* chalcopyrite MgSiN2 (I-42d), +3% uniaxial strain along [110]: PBEsol energy relative to the unstrained structure 5.026 meV per atom, σ (uniaxial, tension positive) 5.080 GPa
* Ba$_2$TiSnO$_6$ (P4/mmm, #123), +2.4% uniaxial strain along [001], other dimensions held: LDA+U electron band mass 0.31 m₀
* Mn2Fe3Co3 (Pmm2), +1.2% uniaxial strain along [100]: PBEsol (remark: doubtful) d$_{max}$ from Fe to its first coordination shell 2.462 Å, average strain perpendicular to the loading direction -0.237 %
* VS$_2$, atomically thin sheet, +1.6% biaxial strain in its plane: PBEsol nearest-neighbor distance averaged over all atoms 2.341 Å, distance between the outermost atomic planes 2.912 Å, shortest V–neighbor distance in the first coordination shell 2.341 Å, d$_{max}$ from V to its first coordination shell 2.341 Å
* WMoO$_6$ (Imma, #74), at 4.5 GPa: PET-OMAD-S (machine-learned potential) volume per atom 14 A^3/atom
* PbSi$_3$C$_4$ (P$\bar{4}$3m, #215): PBE+D3 (remark: doubtful: it includes the strain energy of another functional's geometry) E$_f$ 0.3 eV per atom
* alpha-AlAsO$_4$: SevenNet-l3i5 (machine-learned potential) volume per atom 15 A^3/atom; vs observed: volume 13.66 Å³/atom (diffraction)
* In$_2$Sb$_2$S$_3$Te$_3$, atomically thin sheet: PBEsol nearest-neighbor distance averaged over all atoms 2.704 Å, distance between the outermost atomic planes 7.184 Å, lattice constant a 4.021 Å, b-axis length 6.918 Å, average distance from the In site to its 6 nearest neighbors 2.815 Å
* CaZn2P2 (P-3m1), -1% uniaxial strain along [0001]: PBEsol (remark: doubtful) mean high-frequency relative permittivity 11.41, isotropically averaged refractive index n(λ → ∞) 3.378
* β-BiI (C2/m): r²SCAN+D3(BJ) lattice constant a 14.84 Å, b-axis length 4.374 Å, lattice parameter c 10.62 Å, D$_{calc}$ 6.821 g/cc, nearest-neighbor distance averaged over all atoms 3.081 Å, β angle of the conventional unit cell 108.4 deg; vs observed: a = 14.353, b = 4.423, c = 10.476 Å (beta, monoclinic base-centred, single crystal, 296 K, single-crystal X-ray diffraction, on the paper's own axes)
* Sn$_2$PtS$_3$Se$_3$ (Cm, #8), +2.4% biaxial strain in the (001) plane: rVV10 energy relative to the unstrained structure 9.786 meV per atom, direction-averaged in-plane stress σ$_{ip}$ (positive for tension) 2.676 GPa
* AlPO$_4$ (I$\bar{4}$, #82), +2.4% uniaxial strain along [110], other dimensions held: PBEsol (remark: without LO-TO splitting) highest Γ-point phonon frequency 1102 1/cm
* SnSi$_5$ (P3m1, #156): PET-MAD-S 1.6 (machine-learned potential) G$_{Hill}$ 44.39 GPa, VRH Young's modulus 111.4 GPa, single-crystal elastic constant C11 138.5 GPa, single-crystal elastic constant C12 46.06 GPa, single-crystal elastic constant C13 38.22 GPa, single-crystal elastic constant C33 160.4 GPa
* VMnB$_4$ (Pmmm, #47): LDA (remark: doubtful: it includes the strain energy of another functional's geometry) E$_f$ -0.5 eV per atom
* ZrSe$_2$ (P$\bar{3}$m1, #164): r2SCAN calculated lowest direct band-gap energy E$_{dir}$ 1.234 eV; vs observed: smallest direct gap 1.61 eV
* 10H-ZnS (P6$_3$mc, #186): PBE lattice constant a 3.848 Å, lattice parameter c 31.45 Å, D$_{calc}$ 4.011 g/cc, nearest-neighbor distance averaged over all atoms 2.357 Å; vs observed: a = 3.824, c = 31.2 Å (wurtzite 10H); ZnS (phase not stated): density 4.04 g/cm³